DFT results

Formula & Symmetry & Theory & Energy of formation [eV per atom] & measured \\
\hline
cesium tetrachloromercurate & Pnma & MS2 & -1.5 & - \\
Ba3Sr2Ti5O15 & C2/m & PBE0 & -3.3 & - \\
TiAu$_{2}$ & I4/mmm & r²SCAN & -0.5 & - \\
Cr2GeC MAX phase & P63/mmc & r2SCAN+D3 & -0.1 & - \\
heazlewoodite (trinickel disulfide) & - & vdW-DF2 & -0.3 & formation enthalpy = -203 kJ/mol (trigonal, 298 K) \\
Fe2(SeO3)3 & P63/m & rev-vdW-DF2 & -1.0 & Fe2(SeO3)3 (phase not stated): formation enthalpy = -1706.2 kJ/mol (298 K) \\
ZnSc$_{2}$S$_{4}$ thiospinel & - & PBE0 & -1.8 & - \\
Ba3ThSe7 & Imm2 & r2SCAN-L & -1.8 & - \\
Cs$_{2}$Sb & Pnma & rVV10 & -0.5 & - \\
Heusler Ni2HfAl & Fm-3m & optB88-vdW & -0.7 & formation enthalpy = -232.8 kJ/mol, or -0.6032 eV/atom (high-temperature direct synthesis calorimetry) \\
huntite-type gadolinium iron borate & - & DFT-LDA & -2.3 & - \\
PtAs2 & Pa-3 & HSE & -0.7 & formation enthalpy = -175.7 kJ/mol (powder, 298 K, torsion effusion decomposition pressures) \\